DFT results

IrAuAg2 in No. 25 by optB88-vdW => formation energy 0.3 eV/atom
InAl2N3 in No. 9, biaxially strained by -1.5% in the (001) plane by DFT-PBEsol => longest distance from In to its first shell of neighbours 2.148 Å, strain normal to the (001) plane 0.973 %
GaAlAsSb in No. 160, applied [0001]–[1-100] shear of +2.25% by DFT-PBEsol => energy relative to the unstrained cell 1.170 meV/atom, shear stress 0.640 GPa
SnGeSe2 in No. 8 by DFT-PBE => mean distance from the Se site to its 6 nearest neighbours 2.971 Å
HfTi2Si2 in No. 139, biaxially strained by -2.4% in the (110) plane by PET-OMat-S (machine-learned potential) => energy relative to the unstrained cell 16.54 meV/atom, mean in-plane stress, positive in tension -6.960 GPa
LiAlPtSn in No. 216 by DFT-PBEsol => volume 16 Å³/atom
Cr2PAs in No. 187, at a pressure of 4.5 GPa by DFT-PBEsol => magnetic moment 1.0 μB/atom
NbSiC2 in No. 115 by SevenNet-l3i5 (machine-learned potential) => lowest optical phonon at the zone centre (negative if imaginary) 206.3 cm⁻¹
CaMnSi in No. 129, [001] axis strained by +1.5%, remaining dimensions unchanged by MACE-MPA-0 (machine-learned potential) (remark: doubtful: it relaxed to a cell whose proportions differ from the given one's by over 8%) => energy relative to the unstrained cell 0.579 meV/atom, uniaxial stress, positive in tension 0.632 GPa
NaLuAl4 in Pm by DFT-PBEsol => volume 20 Å³/atom
Sc2SeTe2, two-dimensional crystal, +1.2% in-plane uniaxial strain perpendicular to the shortest lattice vector by DFT-PBEsol (remark: doubtful) => ionization potential 5.3 eV
B1 SrTe by DFT-PBE => lattice constant a 6.723 Å, density 4.704 g/cm³, mean distance to the nearest neighbour 3.362 Å, shortest distance from Sr to its first shell of neighbours 3.362 Å, longest distance from Sr to its first shell of neighbours 3.362 Å [expt.: a = 6.659 Å (powder, X-ray diffraction), density 4.83 g/cm³ (rock-salt)]
B2 RuAl by SCAN => volume 13 Å³/atom [expt.: volume 13.39 Å³/atom (diffraction)]
Mg3ZnS4 in C2/m, +1.2% biaxial strain in the (010) plane by DFT-r2SCAN => hole mass (harmonic mean over directions) 0.706 m_e, energy relative to the unstrained cell 2.628 meV/atom, mean in-plane stress, positive in tension 2.072 GPa
AlN, two-dimensional crystal by revPBE+D3(BJ) => electron affinity 2.1 eV
InGaSb2 in No. 156 by DFT-PBEsol => volume 32 Å³/atom